ScPtZn2 (Fm-3m) by PET-OMAD-S (machine-learned potential) → formation energy -0.69 eV atom⁻¹
Li₂TlI₃ (P4̄m2) by LDA → calculated VBM–CBM gap 2.51 eV
MgHgTe₂ (P4̄m2) by LDA → mixing energy relative to HgTe and MgTe in the F4̄3m structure 13.69 meV/atom
MgRhZn (Amm2) by PBEsol → incompressibility 122 GPa
CaSnN₂ (I4̄2d) by r2SCANh → calculated Eg (direct) 2.382 eV; vs lab value: CaSnN2 (R-3m): band gap = 2.3 eV (UV-vis diffuse reflectance)
Sn₄SSe₂Te (Cmmm) by HSE06 → calculated VBM–CBM gap 0.00 eV
Zr₂Ta₂Au (I4/mmm) by rev-vdW-DF2 → calculated VBM–CBM gap 0.00 eV
RuAu₅ (Cmmm) by WC → DOS within ~0.2 eV of EF 0.934 states/eV per atom, spin polarization near the Fermi level -46.05 %, max. atomic spin moment ms 1.190 μ_B
indium monobromide (Cmcm) by SevenNet-l3i5 (machine-learned potential) → highest phonon frequency at q = 0 for the cell used in the calculation 80.98 cm⁻¹
HfZr3Pt2N2 (P3m1) by PBEsol → formation energy -1.28 eV atom⁻¹
In₂GaAs₂Sb (P3m1), -1.6% uniaxial strain along [0001] by HSE06 → calculated VBM–CBM gap 0.00 eV
CsScTe₂ (R3̄m) by r²SCAN → lowest ω_opt(Γ) (< 0 if imaginary) 53.68 cm⁻¹, directionally averaged lattice thermal conductivity κL at 300 K 2.039 W m-1 K-1, phonon thermal conductivity κph in the plane normal to c at 300 K 2.238 W m-1 K-1, lattice thermal conductivity in the c direction at 300 K 1.640 W m-1 K-1, average κL at 300 K (isotopically pure) 2.054 W m-1 K-1